Calculated properties

monoclinic Te2I (ditellurium iodide) in C2/m by HSE06+D3(BJ) → volume 35.5 Å³/atom; vs measured: Te2I (Pnma): volume = 35.98 Å³/atom (diffraction)
Li2CdGeS3Te in Cm by DFT (PBEsol) → volume 22.9 Å³/atom
monoclinic Zn4Pd4ScYSr2 in C2/m by PET-OMat-S (machine-learned potential) → volume 21.9 Å³/atom
trigonal Ni2RhRu7 in P3m1 by PET-OMat-S (machine-learned potential) → volume 13.3 Å³/atom
Ruddlesden-Popper distrontium stannate in I4/mmm, at 3 GPa by vdW-DF-cx → volume 14.8 Å³/atom
AgGa2S3Cl in Cm by DFT (PBEsol) → volume 23.1 Å³/atom
orthorhombic Fe3B (triiron boride) in Pnma, +2% biaxial strain in the (010) plane by DFT (PBEsol) → volume 9.5 Å³/atom
monoclinic La4Mg4N4SO3 in Cm, +1.5% biaxial strain in the (001) plane by DFT (r2SCAN) → volume 17.6 Å³/atom
Ga5AsSb4 in I-4 by SevenNet-0+D3(BJ) (machine-learned potential) → volume 27.4 Å³/atom
GaAl6NP6 in Cm by MACE-MPA-0 (machine-learned potential) → volume 19.0 Å³/atom
orthorhombic CoNb in Pmma by hybrid DFT (HSE06) → volume 13.7 Å³/atom
orthorhombic Ga3Cd in Cmmm, -1% uniaxial strain along [010] by SevenNet-0 (machine-learned potential) → volume 20.3 Å³/atom
tetragonal Bi2Sc2Rb2Se in I4/mmm by PET-OMat-S (machine-learned potential) → volume 35.8 Å³/atom
CsCl-type lead(II) selenide, at 2 GPa by hybrid DFT (HSE06) → volume 25.5 Å³/atom; vs measured: PbSe (Fm-3m) at ambient pressure: volume = 28.67 Å³/atom (298 K, diffraction)
hexagonal IrMoSi in P-62m by DFT (PBEsol) → volume 14.1 Å³/atom
trigonal Nb2Ta6Sc in P-3m1, +1% uniaxial strain along [11-20] by DFT (PBEsol) → volume 18.1 Å³/atom
rhombohedral InScS2 in R3m, at 1 GPa by DFT (PBEsol) → volume 21.1 Å³/atom
AuPAs in P213 by PET-OMAD-S (machine-learned potential) → volume 18.5 Å³/atom
tetragonal TlNa2PSe4 in I-42m by hybrid DFT (HSE06) → volume 28.8 Å³/atom
rhombohedral Ga4AlNP4 in R3m, -1.5% biaxial strain in the (0001) plane by PET-OMat-S (machine-learned potential) → volume 18.3 Å³/atom
C4H21NO6 in P21/m by CHGNet 0.3.0+D3(BJ) (machine-learned potential) → volume 7.8 Å³/atom; vs measured: volume = 8.27 Å³/atom (100 K, diffraction)
orthorhombic NbV3 in Cmcm by PET-OMat-S (machine-learned potential) → volume 14.7 Å³/atom
rhombohedral NbAu3S3Se in R3m by PET-OMat-S (machine-learned potential) → volume 27.4 Å³/atom
M'-lutetium orthotantalate in P2/c, +1.5% biaxial strain in the (010) plane by PET-MAD-S 1.6+D3(BJ) (machine-learned potential) → volume 11.9 Å³/atom; vs measured: unstrained LuTaO4 (P2/c): volume = 11.92 Å³/atom (diffraction)
trigonal SnNb3S5Se3 in P3m1 by GFN1-xTB (tight binding) (remark: doubtful: it relaxed to a cell whose proportions differ from the given one's by over 8%) → volume 17.0 Å³/atom
chalcopyrite AgInSe2 in I-42d, +1% biaxial strain in the (110) plane by DFT (r2SCAN) → volume 28.3 Å³/atom; vs measured: unstrained AgInSe2 (I-42d): volume = 27.00 Å³/atom (diffraction)
tetragonal CuRh5Mn2 in I4/mmm, at 8 GPa by PET-OMat-S (machine-learned potential) (remark: not the ground state) → volume 12.8 Å³/atom
orthorhombic Ga6Nb5 in Cmmm by DFT (PBEsol) → volume 16.2 Å³/atom
tetragonal RuMnTa2 in P4/mmm by DFT (r2SCAN) → volume 14.9 Å³/atom
Ba2NiN2 in I4/mmm by PET-OMat-S (machine-learned potential) → volume 22.0 Å³/atom
TaMoNiAl in F-43m by DFT (PBEsol) → volume 14.5 Å³/atom
AgSc4AlSe8 in P-42m, +2.4% uniaxial strain along [100] by SevenNet-l3i5 (machine-learned potential) → volume 30.9 Å³/atom